First-principles data

Q: What does r²SCAN give for Pr2Pd3P4 (space group C222)?
A: The formation energy from the elements is -1.09 eV atom⁻¹.

Task: estimate the HSE result for Os2Ge3 (space group P-4c2).
Answer: formation energy from the elements -0.17 eV atom⁻¹

Q: What does r²SCAN give for ThRhAl (space group P-62m)?
A: The formation energy from the elements is -0.95 eV atom⁻¹.

Q: What does r2SCAN+U give for Mo4O11 (space group Pc)?
A: The formation energy from the elements is -1.93 eV atom⁻¹.
When Mo4O11 (phase not stated) is measured, the formation enthalpy is -2807 kJ/mol.

Task: estimate the r²SCAN result for alpha-Fe6Ga5.
Answer: formation energy from the elements -0.11 eV atom⁻¹

Task: estimate the r2SCAN+rVV10 result for La4SbSe3 (space group I4/mmm).
Answer: formation energy from the elements -2.07 eV atom⁻¹

Task: estimate the r²SCAN result for DyMn6Sn6 (space group P6/mmm).
Answer: formation energy from the elements -0.19 eV atom⁻¹

Q: What does r²SCAN give for Ba2NdCu3O6 (space group P4/mmm)?
A: The formation energy from the elements is -2.09 eV atom⁻¹.

Q: What does r²SCAN give for rock-salt scandium phosphide (space group Fm-3m)?
A: The formation energy from the elements is -1.69 eV atom⁻¹.
In experiments on it, the formation enthalpy is -343 kJ/mol (298 K, Knudsen effusion at 1767-2209 K).

Q: What does r2SCAN+rVV10 give for Sb8Te9 (space group R-3m)?
A: The formation energy from the elements is -0.12 eV atom⁻¹.

Task: estimate the r2SCAN+rVV10 result for ZnInSbSe (space group R3m).
Answer: formation energy from the elements -0.38 eV atom⁻¹

Q: What does r2SCAN+rVV10 give for Cs2Ba2O3 (space group R-3m)?
A: The formation energy from the elements is -2.12 eV atom⁻¹.